{"compound": "KPrTe4", "space_group": "P4/nbm", "method": "r2SCAN+rVV10", "mean Bader charge on potassium atoms [e]": 0.80, "mean Bader charge on praseodymium atoms [e]": 1.72, "mean Bader charge on tellurium atoms [e]": -0.63}
{"compound": "ordered Sr0.5Ca1.5Pb", "space_group": "Pmc21", "method": "DFT (r2SCAN)", "Pb 6s electron count per atom (filled states)": 1.8, "VBM-referenced center of mass of the occupied Pb 6s partial DOS [eV]": -8.16, "Pb 6p electron count per atom (filled states)": 4.5, "VBM-referenced center of mass of the occupied Pb 6p partial DOS [eV]": -1.23}
{"compound": "YHf2Pt2", "space_group": "I4/mmm", "method": "DFT (r2SCAN)", "Im ε_inter at ħω = 3 eV": 7.1, "Im ε_inter at ħω = 5 eV": 8.2}
{"compound": "Hg5Sb2Br5", "space_group": "P-1", "method": "r2SCAN+rVV10", "enthalpy of formation [eV atom⁻¹]": -0.31}
{"compound": "NiCu5Ga2", "space_group": "Pbam", "method": "DFT (r2SCAN)", "Im ε_inter at ħω = 0.5 eV": 96, "Im ε_inter at ħω = 0.75 eV": 38, "Im ε_inter at ħω = 1 eV": 18, "Im ε_inter at ħω = 1.25 eV": 12, "Im ε_inter at ħω = 1.5 eV": 11, "Im ε_inter at ħω = 2 eV": 15}
{"compound": "Ca3Cu2", "space_group": "P4/mbm", "method": "DFT (r2SCAN)", "calculated bandgap [eV]": 0.00}
{"compound": "DyRh4B4", "space_group": "P42/nmc", "method": "DFT (r2SCAN)", "bare intraband plasma frequency ħω_p [eV]": 3.72, "minimum unscreened plasma energy over polarizations [eV]": 3.14, "−Re(ε)/Im(ε) at a wavelength of 633 nm": 0.02, "solar absorptance of an opaque sample [%]": 43, "T_vis of a 10 nm film [%]": 24, "average imaginary part of the interband relative permittivity (800–2500 nm)": 32}
{"compound": "YCo2Sb2", "space_group": "I4/mmm", "method": "DFT (r2SCAN)", "DOS at EF [per eV per atom]": 0.37}
{"compound": "BiAuCl6", "space_group": "P-1", "method": "r2SCAN+rVV10", "K0 [GPa]": 19}
{"compound": "C2H18N18", "space_group": "P-1", "method": "r2SCAN+rVV10", "NN H–N separation [angstrom]": 1.02, "smallest nitrogen–nitrogen separation d_min [angstrom]": 1.27, "NN C–N separation [angstrom]": 1.34}
{"compound": "RbCu2I3", "space_group": "Pnma", "method": "r2SCAN+rVV10", "conduction-band effective mass along c [m_0]": 0.27, "me*[100] [m_0]": 0.29, "effective mass of electrons along the crystallographic b axis [m_0]": 0.34}
{"compound": "triiron silicide", "space_group": "Immm", "method": "DFT (r2SCAN)", "enthalpy of formation [eV atom⁻¹]": -0.18, "expt.": "Fe3Si (Fm-3m): formation enthalpy = -93.8 kJ/mol, or -0.243 eV/atom (298 K)"}
{"compound": "SrLaCuSeS2", "space_group": "Cmcm", "method": "r2SCAN+rVV10 shifted to the HSE06 gap", "calculated onset–gap separation (E_onset − E_gap) [eV]": 0.50, "E_onset (direct absorption, α = 10/μm) [eV]": 3.75, "direct-transition absorption coefficient α(589 nm) [per μm]": 0.00, "theoretical maximum power conversion efficiency of a 0.5 μm thick solar cell from direct absorption [%]": 6.8}
{"compound": "Tl2CeSbS4", "space_group": "Imma", "method": "r2SCAN+rVV10", "average volume per atom [A^3/atom]": 26.6}
{"compound": "CsFeP2O7", "space_group": "P21/c", "method": "r2SCAN+U", "average volume per atom [A^3/atom]": 14.3, "expt.": "volume = 14.09 Å³/atom (293 K, diffraction)"}
{"compound": "CmVO4", "space_group": "I41/amd", "method": "hybrid DFT (HSE06)", "calculated bandgap [eV]": 4.21}